With r2SCAN+rVV10, we obtain for Cr11Si5 in No. 221 (remark: doubtful) a cell volume per atom of 12 Å^3/atom.

Calculations on Fe3CoPt2 in No. 12 with PBEsol yield a cell volume per atom of 13 Å^3/atom.

Calculations on CBr2Se4 in No. 33 with rVV10 yield a cell volume per atom of 27 Å^3/atom. Experimentally, CBr2Se4 (Pna21) has a volume of 26.82 Å³/atom (diffraction).

With r2SCAN, we obtain for PtNiCu3Al5 in No. 99 a cell volume per atom of 13 Å^3/atom.

With Stillinger-Weber (force field), we obtain for Cd2HgS2Se in No. 44 a cell volume per atom of 26 Å^3/atom.

With PBEsol, we obtain for FeCo2Ga4 in I4/mmm (+1.2% biaxial strain in the (001) plane) a cell volume per atom of 13 Å^3/atom.

With PET-MAD-S 1.6+D3(BJ) (machine-learned potential), we obtain for C2H12N12O4 in C2/c (at 3 GPa) a cell volume per atom of 8 Å^3/atom. Measurements on C2H12N12O4 (C2/c) at ambient pressure find a volume of 9.21 Å³/atom (173 K, diffraction).

Calculations on MgPbP2 in No. 122 (ε_[001] = +2.4%, uniaxial) with HSE06 yield a cell volume per atom of 26 Å^3/atom.

Calculations on Pd7Sn3 in No. 12 (ε_biax = +1% in the (001) plane) with HSE06 yield a cell volume per atom of 17 Å^3/atom.

Calculations on Rb2Li4Ac2BiSb3 in No. 8 with r2SCAN yield a cell volume per atom of 33 Å^3/atom.

Calculations on Cs3RbK2As2 in P3m1 with PBEsol yield a cell volume per atom of 42 Å^3/atom.

Calculations on MgTiCl6 in No. 148 with r2SCAN yield a cell volume per atom of 23 Å^3/atom.